Simulation summary

We ran GGA-PBE on langasite-type Sr₃Al₃Si₂TaO₁₄ (in the unit cell of Sr₃Ga₃Si₂TaO₁₄) and found that its calculated band gap is 4.53 eV.
When Na₂PdC₂ [#164] (under biaxial strain of +2% in the (0001) plane) is calculated with HSE06@PBE, the calculated band gap is 1.60 eV. When unstrained Na2PdC2 (P-3m1) is measured, the smallest direct gap is 2.09 eV (powder, diffuse reflectance).
We ran GGA-PBEsol on TiHfCN [#123] ((100)-plane biaxial strain: -2.4%, cell clamped out of plane) and found that its calculated band gap is 0.00 eV.
We ran GGA-PBE on MgHfTa₂O₈ [#3] and found that its calculated band gap is 3.90 eV.